## wurtzite AlN, (10-10) face, slab thickness = 8.1 Å
DFT-PBE results
ionization potential: 5.63 eV
experimental value: AlN (P63mc): ionisation energy = 9.5 eV (air-exposed epitaxial film, unchanged after sputter and anneal, synchrotron ARUPS)

## Hf1 Se6 Zr1 (Pm, No. 6), freestanding sheet, 1 layer thick
DFT (LDA) results
remark: doubtful
ionization potential: 5.49 eV

## LiF (Fm-3m), (001) surface, 17.6 Å film
DFT-PBE results
ionization potential: 7.65 eV
experimental value: LiF (Fm-3m): ionisation energy = 12 eV (approximate value, top of F 2p valence band)

## beta-GaS (P6_3/mmc, No. 194), freestanding sheet, thickness of 2 layers
rev-vdW-DF2 results
ionization potential: 6.16 eV
experimental value: GaS (P63/mmc): ionisation energy = 6.5 eV (ultraviolet photoemission in ultrahigh vacuum)

## tetradymite-type Sb2SeTe2, freestanding sheet, thickness of 3 layers
PBE+D3(BJ) results
ionization potential: 4.64 eV

## rocksalt CaTe (Fm-3m, No. 225), (110) face, slab thickness = 15.6 Å
DFT-PBEsol results
ionization potential: 4.29 eV

## rock-salt CaSe (Fm-3m), (001) surface, 5.9 Å film
HSE06@PBE results
ionization potential: 5.49 eV

## Hf1 O2 (P4_2/nmc, No. 137), (100) face, slab thickness = 3.5 Å
revPBE results
ionization potential: 5.96 eV

## Lu1 O3 Y1 (P-3m1, No. 164), (11-20) face, slab thickness = 5.4 Å
DFT-PBE results
ionization potential: 3.88 eV

## chalcopyrite CuInSe2, (110) face, slab thickness = 4.2 Å
PBE+D3 results
ionization potential: 5.07 eV
experimental value: CuInSe2 (I-42d): ionisation energy = 5.65 eV (single crystal, (011) face, photoelectron spectroscopy)

## Bi1 Li2 Nb1 O6 (R-3, No. 148), (11-20) face, slab thickness = 7.7 Å
DFT (LDA) results
ionization potential: 7.29 eV

## C2 Hf1 Si1 (R3m, No. 160), (11-20) face, slab thickness = 8.3 Å
DFT-PBEsol results
ionization potential: 3.80 eV

## Cd1 O1 (P4_2/mnm, No. 136), (100) face, slab thickness = 6.1 Å
DFT-PBEsol results
ionization potential: 5.40 eV

## Co1 F4 Mn1, (100) thin film, film thickness ca. 10 Å, Miller indices {110} referred to the underlying tetragonal lattice
DFT-r2SCAN results
remark: not the ground state
ionization potential: 5.02 eV

## Al1 In1 N1 Sb1 (P3m1, No. 156), (11-20) face, slab thickness = 3.9 Å
DFT-PBE results
ionization potential: 4.91 eV

## Mo1 S4 W1, freestanding sheet
DFT-PBEsol results
ionization potential: 5.66 eV

## O3 Sn1 Zn1 (C2/m, No. 12), (001) face, slab thickness = 6.0 Å
DFT-PBE results
ionization potential: 7.53 eV

## zincblende GaP (F-43m, No. 216), (110) face, slab thickness = 7.8 Å
WC results
ionization potential: 5.39 eV
experimental value: ionisation energy = 6.01 eV ((110) face)

## Ge3 Pb1 S1 Se2 Te1, freestanding sheet
DFT-PBEsol results
remark: doubtful
ionization potential: 4.20 eV

## stishovite (SiO2) (P42/mnm), (001) surface, 4.0 Å film
HSE06@PBE results
ionization potential: 8.42 eV
experimental value: SiO2 (amorphous): ionisation energy = 9.4 eV

## hexagonal GaN, (10-10) face, slab thickness = 5.5 Å
RPBE results
ionization potential: 5.58 eV
experimental value: GaN (P63mc): ionisation energy = 7.5 eV (p-type; sum of electron affinity and band gap)

## Bi2 S1 Te2, freestanding sheet
DFT (LDA) results
ionization potential: 5.69 eV

## Ge4 Se1 Te3, freestanding sheet
LAK results
ionization potential: 4.10 eV

## demicheleite-(I) (BiSI) (Pnma), (010) surface, 4.2 Å film
DFT-PBEsol results
ionization potential: 6.44 eV
experimental value: BiSI (Pnma): ionisation energy = 6.1 eV (approximate; BiOI contamination observed on sample surface)

## In2SeS (R3m), sheet, 1 layer
r²SCAN+D4 results
remark: doubtful
ionization potential: 6.51 eV

## Mg1 Se2 Zn1 (P4/mmm, No. 123), (110) face, slab thickness = 10.9 Å
DFT-r2SCAN results
ionization potential: 5.34 eV

## In4GaAs5 (Imm2), (010) surface, 10.8 Å film
DFT-r2SCAN results
ionization potential: 5.10 eV

## Cl1 Li4 P1 (R-3m, No. 166), (11-20) face, slab thickness = 8.4 Å
PBE0@PBE results
ionization potential: 4.85 eV

## N4 Si3, (0001) thin film, t ≈ 7 Å, outermost N atoms replaced with Sb
PBE+D3(BJ) results
ionization potential: 5.20 eV

## Bi1 Sb1 Se3 (R3m, No. 160), freestanding sheet, thickness of 2 layers
DFT-HSE06 results
remark: doubtful
ionization potential: 5.71 eV

## S1 Sn1 (Pnma, No. 62), (010) face, slab thickness = 4.0 Å
DFT-PBEsol results
ionization potential: 5.17 eV
experimental value: S1 Sn1 (Pnma): ionisation energy = 4.71 eV (single crystal, 300 K, XPS)

## Al3 As1 P2 (Pmn2_1, No. 31), (100) face, slab thickness = 7.9 Å
HSE06@PBE results
ionization potential: 6.10 eV